First-principles data

Task: estimate the HSE06 hybrid DFT result for the hexagonal IrCo3(11-20) surface (P-6m2, No. 187) (d_slab = 6.4 Å) (remark: doubtful: it includes the strain energy of another functional's geometry).
Answer: surface energy per unit area 2.13 J/m^2

Q: What does r2SCAN meta-GGA give for a Pb-on-Sn substitution (Pb_Sn) in orthorhombic SnZnCrSe4 (Imma, No. 74) (sublattice concentration 1/4)?
A: The electronic density of states near the Fermi level (within about 0.4 eV) is 0.280 states/eV per atom, the spin polarization ratio near the Fermi energy is 42.33 %, the total spin moment m_s of the cell is 12.05 Bohr magnetons and the highest spin moment of any atom is 3.165 Bohr magnetons.

Task: estimate the DFT (PBEsol) result for a (001) film of MoNi2 (about 11 Å thick, with Pt for the outermost Ni).
Answer: electronic density of states near the Fermi level (within about 0.2 eV) 0.863 states/eV per atom

Q: What does r2SCAN meta-GGA give for monoclinic Mg2La3In4 (C2/m, No. 12)?
A: The lattice constant a is 11.78 angstrom, the lattice parameter b is 4.979 angstrom, the length of lattice vector c is 9.541 angstrom, the ρ is 5.930 g/cm3, the average nearest-neighbor distance ⟨d_NN⟩ is 3.040 angstrom and the β (conventional cell) is 112.3 deg.

Q: What does HSE06+D3(BJ) give for an isolated sheet of monoclinic VTeSe4 (C2/m, No. 12) (2L)?
A: The total magnetic moment per atom is 0.17 μB per atom.

Q: What does r2SCAN+SOC give for tetragonal Sc2Pd2Sn (P4/mbm, No. 127)?
A: The electronic density of states near the Fermi level (within about 0.4 eV) is 0.547 states/eV per atom.

Task: estimate the r2SCAN meta-GGA result for a neutral S vacancy (site 1 of 3) in Sn3Ge4S3Te4 (Cm) (42-atom cell, from the pure elements).
Answer: defect formation energy 2.36 eV

Q: What does r2SCAN meta-GGA give for the hexagonal VGaO3(10-10) surface (P63/mmc, No. 194) (d_slab = 5.5 Å) (remark: doubtful)?
A: The surface energy per unit area is 1.20 J/m^2.

Q: What does HSE06 hybrid DFT give for monoclinic Sr3CaAu2P2 (Cm, No. 8)?
A: The E_form is -0.91 eV/atom.

Q: What does HSE06 hybrid DFT give for the (100) surface of CoGe2 (C2/m) (14.4 Å film)?
A: The electronic density of states near the Fermi level (within about 0.2 eV) is 0.324 states/eV per atom.

Task: estimate the DFT (PBEsol) result for orthorhombic trilithium tantalate (Pmn21, No. 31).
Answer: calculated VBM–CBM gap 5.20 eV
Experiment gives Li3TaO4 (alloy, Fm-3m) a band gap of 4.65 eV.

Task: estimate the r2SCAN meta-GGA result for tetragonal CrPt3 (I4/mmm, No. 139).
Answer: lattice constant a 3.881 angstrom and length of lattice vector c 7.872 angstrom

Q: What does DFT (PBEsol) give for a (10-10) film of HfAgZn (about 13 Å thick (on the ordered crystal's own axes), with Au for the outermost Ag)?
A: The average nearest-neighbor distance ⟨d_NN⟩ is 2.758 angstrom, the vertical distance between the top and bottom atoms is 11.55 angstrom and the d_NN between a substituted site and the rest of the film is 2.714 angstrom.

Task: estimate the DFT-LDA result for a slab cut parallel to the (110) plane of PdNi2Zn3 (~8 Å thick, outermost Ni replaced by Cu) (remark: doubtful).
Answer: electronic density of states near the Fermi level (within about 0.2 eV) 0.405 states/eV per atom

Q: What does HSE06 hybrid DFT give for a neutral interstitial H atom (H_i) in monoclinic strontium tin oxide (P21/m, No. 11) (simulation box of 30 atoms)?
A: The calculated max. energy gap near E_F is 2.231 eV, the calculated energy of the lowest unoccupied state relative to the highest occupied state is 1.049 eV, the total spin moment m_s of the cell is 1 Bohr magnetons and the highest spin moment of any atom is 0.191 Bohr magnetons.
As measured, undoped SrSnO3 (Pnma) has a band gap of 4.1 eV.

Q: What does r2SCAN meta-GGA give for the tetragonal Ag4Sn(101) surface (I4/m, No. 87) (d_slab = 3.5 Å)?
A: The average nearest-neighbor distance ⟨d_NN⟩ is 2.766 angstrom, the z_max − z_min of the slab's atomic positions is 2.623 angstrom and the smallest interatomic separation is 2.737 angstrom.